First-principles data

trigonal Ta₂CSb₂ (space group P-3m1), spin-unpolarized by r²SCAN+rVV10 => V/N 19.1 Å³ per atom
monoclinic Sc₂Ta₃C₅ (space group C2/m) by GGA-PBE => V/N 11.5 Å³ per atom
VHPO4 (space group Cmc21) by r²SCAN+U => V/N 10.1 Å³ per atom
monoclinic MnCr₂O₆ (space group C2/m) by r²SCAN => V/N 9.9 Å³ per atom
orthorhombic Ba₂MgBiSb (space group Cmc2₁) by HSE => V/N 39.5 Å³ per atom
ferruccite (sodium tetrafluoroborate) by r²SCAN0 => V/N 11.5 Å³ per atom [experimental value: volume = 12.11 Å³/atom (diffraction)]
triclinic CuMnGa₄S₈ (space group P1) by GGA-PBEsol => V/N 20.0 Å³ per atom
InCr(BO3)2 (space group R-3) by r²SCAN+U => V/N 9.6 Å³ per atom
TcAlB (space group Cmcm) by r²SCAN => V/N 11.1 Å³ per atom
orthorhombic WPt (space group Pmma) by r²SCAN => V/N 15.2 Å³ per atom
PbI2 (space group Cmce) by GGA-PBE => V/N 50.5 Å³ per atom [experimental value: PbI2 (R-3m): volume = 41.84 Å³/atom (diffraction)]
hexagonal Ba₂FeRuO₆ (space group P6₃mc) by r²SCAN => V/N 13.6 Å³ per atom